Crystal  Space group  Functional  Remark  Result  measured
C2K2MnO6  R-3m, rhombohedral  HSE06 hybrid DFT  -  computed smallest valence-to-conduction band separation at the same k-point 5.32 eV  -
SrHBr3  Pna21  r2SCAN+rVV10  -  me* (DOS) 0.36 m_0; conduction band effective density of states Nc at 300 K 5.5e+18 cm^-3; CB1–CB2 separation 0.34 eV; mh* 3.7 m_0; m*_DOS,h 3.2 m_0; valence band effective density of states Nv at 300 K 1.4e+20 cm^-3  -
CoMnRuTa  F-43m, cubic  r2SCAN meta-GGA  -  real dielectric function ε1(633 nm) 20; imaginary part of the relative permittivity at 633 nm 27  -
BiCuNiO4  Imma, orthorhombic  r2SCAN+U  -  enthalpy of formation -0.96 eV/atom  -
Ta6InSb  Pm-3  r2SCAN meta-GGA  -  imaginary part of the dielectric constant due to interband transitions at 0.5 eV 61; imaginary part of the dielectric constant due to interband transitions at 0.75 eV 34; imaginary part of the dielectric constant due to interband transitions at 1 eV 26; imaginary part of the dielectric constant due to interband transitions at 1.25 eV 26; imaginary part of the dielectric constant due to interband transitions at 1.5 eV 27; imaginary part of the dielectric constant due to interband transitions at 2 eV 27  -
Cs3LiU2S6  C2/m  r2SCAN+rVV10  -  ωp 0.38 eV; rms band velocity at the Fermi level 1.12 ×10⁵ m/s; ρ0λ product 407 ×10⁻¹⁶ Ω m²; minimum plasma frequency 0.07 eV; maximum plasma frequency 0.55 eV; best-axis ρλ 200 ×10⁻¹⁶ Ω m²  -
Ac3As2Se  Immm, orthorhombic  r2SCAN+rVV10  -  mean Ac Bader volume 27.1 Å^3; mean As Bader volume 38.3 Å^3; mean Se Bader volume 36.1 Å^3  -
Cl4Os  Cmmm, orthorhombic  r2SCAN+rVV10  elastically unstable  elastic constant C11 33.0 GPa; elastic constant C12 12.7 GPa; elastic constant C13 8.4 GPa; elastic constant C22 21.3 GPa; elastic constant C23 13.4 GPa; elastic constant C33 112 GPa  -
Ag2AuLa8  C2/m, monoclinic  r2SCAN meta-GGA  -  orbital-resolved DOS at EF for La 5d (eV⁻¹ per La atom) 0.94; orbital-resolved DOS at EF for La 4f (eV⁻¹ per La atom) 0.12; orbital-resolved DOS at EF for Ag 4d (eV⁻¹ per Ag atom) 0.052; orbital-resolved DOS at EF for Au 5d (eV⁻¹ per Au atom) 0.091  -
CrF5Pb  C2/c, monoclinic  r2SCAN+U  -  me* 2.30 m_0  -
novgorodovaite (Ca2(C2O4)Cl2·2H2O)  -  r2SCAN meta-GGA  -  number of electrons in occupied 1s states per H atom 0.4; occupied H 1s band center relative to the valence band maximum -6.78 eV; number of electrons in occupied 2p states per C atom 1.8; occupied C 2p band center relative to the valence band maximum -6.10 eV; number of electrons in occupied 2p states per O atom 4.9; occupied O 2p band center relative to the valence band maximum -3.47 eV  -
SSe2Sn2  Cmc21, orthorhombic  r2SCAN+rVV10  -  volume-normalized absorption cross section of a small nanosphere in water (400–700 nm) 9.4 μm²/μm³; volume-normalized absorption cross section of a small nanosphere in water (700–1350 nm) 5.3 μm²/μm³  -
CuFeNiRh  F-43m, cubic  r2SCAN meta-GGA  -  mean Fe Bader volume 10.3 Å^3; mean Ni Bader volume 11.7 Å^3; mean Rh Bader volume 15.8 Å^3; mean Cu Bader volume 10.8 Å^3  -
Ir2La3  R-3, rhombohedral  r2SCAN meta-GGA  -  real dielectric function ε1(633 nm) 5.5; imaginary part of the relative permittivity at 633 nm 22  -
C28H22Br4O4  P-1, triclinic  r2SCAN+rVV10  -  me* (DOS) 4.1 m_0; conduction band effective density of states Nc at 300 K 2.1e+20 cm^-3; CB1–CB2 separation 2.14 eV; mh* 1.5 m_0; m*_DOS,h 4.6 m_0; valence band effective density of states Nv at 300 K 2.5e+20 cm^-3  -
In3NiSn2Y3  P-62m, hexagonal  r2SCAN meta-GGA  -  number of electrons in occupied 4d states per Y atom 2.1; normalized first moment of the occupied Y 4d projected density of states about EF -2.32 eV; number of electrons in occupied 3d states per Ni atom 8.9; normalized first moment of the occupied Ni 3d projected density of states about EF -1.97 eV; number of electrons in occupied 5s states per In atom 1.1; normalized first moment of the occupied In 5s projected density of states about EF -6.17 eV  -
Be2F8KRb3  P-3m1, trigonal  r2SCAN meta-GGA  -  me* (DOS) 0.53 m_0; conduction band effective density of states Nc at 300 K 9.8e+18 cm^-3; CB1–CB2 separation 2.23 eV; mh* 39 m_0; m*_DOS,h 25 m_0; valence band effective density of states Nv at 300 K 3.1e+21 cm^-3  -
zinc-blende GaP  F-43m, cubic  r2SCAN meta-GGA  -  rigidity modulus 57.9 GPa; elastic modulus (E) 142 GPa; transverse contraction ratio 0.23; mass per unit volume 4.13 g/cm^3; B 87.8 GPa; elastic anisotropy (universal index) 0.42  shear modulus = 56.5 GPa, Young's modulus = 140 GPa, Poisson's ratio = 0.244 (isotropic average of measured elastic constants), density = 4130 kg/m³ (cubic -43m), bulk modulus = 91.43 GPa
ZnPaF6  Fm-3m  r2SCAN shifted to the HSE06 gap  -  n(0) 1.43; optical permittivity ε_opt 2.04; optical constant n at 589 nm 1.44; Abbe number 70; absorption threshold for vertical transitions at α = 1 μm⁻¹ 5.81 eV; computed absorption onset relative to the band gap 2.28 eV  -
B4EuOs4  P42/n, tetragonal  r2SCAN meta-GGA  -  DOS(EF) (with SOC) 0.63 per eV per atom  -
CrPRh  Pnma, orthorhombic  r2SCAN meta-GGA  -  mean Cr Bader volume 10.6 Å^3; mean Rh Bader volume 15.4 Å^3; mean P Bader volume 14.4 Å^3  -
AsTe4Ti  C2/m, monoclinic  r2SCAN+rVV10  -  λ_dip (reflectance) 600 nm; dip reflectance 45 %  -
F6Fr2Tc  Fm-3m, cubic  r2SCAN meta-GGA  -  shortest Tc–F bond length 1.94 angstrom; shortest Fr–F bond length 3.30 angstrom  -
YPd2Al4  Pnma  r2SCAN meta-GGA  -  enthalpy of formation -0.78 eV/atom  -